DFT results

Q: What does r2SCAN give for Ga4 Hg1 P4 Te1 in R3m, no. 160 (remark: without LO-TO splitting)?
A: The maximum zone-center phonon frequency (no LO-TO splitting) is 370 cm⁻¹.

Task: estimate the r²SCAN+rVV10 result for P1 Pd1 Y1 in P63/mmc, no. 194 (+3% biaxial strain in the (0001) plane) (remark: doubtful: the average over energy may be far from the value at the Fermi level itself, and can even change the other way).
Answer: density of electronic states g(E) within roughly 0.2 eV on either side of the Fermi level 0.294 states/eV per atom

Task: estimate the r²SCAN-L result for spinel MgV2O4 in Fd-3m, no. 227 (remark: not the ground state).
Answer: total magnetic moment per atom 0.6 μB per atom

Task: estimate the r2SCAN result for MoCu2 in I4/mmm (remark: without LO-TO splitting).
Answer: maximum zone-center phonon frequency (no LO-TO splitting) 233 cm⁻¹

Task: estimate the PBEsol result for Ca1 Li2 Na2 P2 in R-3m, no. 166 (on the lattice of Na2Li2SrP2).
Answer: ⟨dNN⟩ 2.753 Å and mean distance d_avg of the 14 nearest atoms from the Ca site 3.137 Å

Q: What does AM05 give for Mn1 P1 Pd5 in P4/mmm, no. 123?
A: The calculated band gap is 0.0 eV.

Task: estimate the HSEsol result for Au1 Cu1 Ti1 Zn1 in F-43m, no. 216.
Answer: calculated band gap 0.0 eV

Task: estimate the PBEsol+D3 result for Ca1 Cd2 Li2 Te4 in C2/m, no. 12.
Answer: hole effective mass (harmonic mean over directions) 0.431 m0

Experimentally, Al2 Mg1 S4 (Pnma) has a band gap of 4.14 eV (single crystal, 300 K, optical energy gap).
Q: What does TASK give for Al2 Mg1 S4 in R-3m, no. 166?
A: The calculated band gap is 3.4 eV.

Q: What does HSE12 give for Co1 In4 Ni3 in Im-3m, no. 229?
A: The total magnetic moment per atom is 0.2 μB per atom.

Q: What does PBEsol give for Ba1 Cd1 F2 H2 O2 in Pm, no. 6?
A: The atomic volume is 14 Å^3/atom.

Task: estimate the r2SCAN result for N2 P1 Rb1 in Fd-3m, no. 227 (remark: without LO-TO splitting).
Answer: maximum zone-center phonon frequency (no LO-TO splitting) 1280 cm⁻¹